Simulation summary

- Ta7NbAu4 in I4mm: HSE calculated energy band gap 0.0 eV
- ScTiPbN in P6_3mc: r²SCAN+SOC N(E) within ~0.4 eV of E_F 0.534 states/eV per atom
- Pb7STe6 in R-3m: r²SCAN cell parameter a 4.565 Å, c lattice constant 78.19 Å, D_calc 7.938 g/cc, mean NN distance 3.212 Å, smallest first-neighbour distance of lead 3.056 Å, longest center-to-vertex distance in the Pb coordination polyhedron 3.263 Å
- In5GaSe6 in Cm, +1% biaxial strain in the (001) plane: HSE06+D3 calculated minimum direct energy gap 1.058 eV, total energy per atom referenced to zero strain 1.548 meV/atom, mean in-plane normal stress in the tension-positive convention 0.844 GPa
- B4NAsSb2 in Amm2: vdW-DF2 N(E) within ~0.2 eV of E_F 0.102 states/eV per atom
- vanadium in P6_3/mmc: rev-vdW-DF2+SOC N(E) within ~0.2 eV of E_F 1.608 states/eV per atom
- Pt3Fe3Cu2 in Cmmm, on the lattice of Ni3Fe3Cu2: r²SCAN magnetization M 1.3 μ_B/atom
- Ta2WS4Se2 in P3m1: LDA N(E) within ~0.2 eV of E_F 0.593 states/eV per atom
- C5H5Br2N in Pca2_1, at a pressure of 1.5 GPa: PET-MAD-S 1.6+D3(BJ) (machine-learned potential) (remark: without LO-TO splitting) highest Γ-point phonon frequency 3233 cm-1
- Ti2GeN in P6_3/mmc: PBEsol+DMFT largest long-lived d-shell local moment in the paramagnetic state 0.097 μB, maximum short-time (τ = 0) d-shell moment 1.560 μB, quasiparticle mass renormalisation 1.173
- PbHfS3 in Pm-3m: MS2 volume 24 Å3/atom; vs experimental value: PbHfS3 (Pnma): volume = 23.40 Å³/atom (diffraction)
- Be3Hg3SeTe5 in P3m1, +2% strain applied along the [0001] axis: PET-OMAD-S (machine-learned potential) total energy per atom referenced to zero strain 3.085 meV/atom, uniaxial tensile stress (negative in compression) 1.833 GPa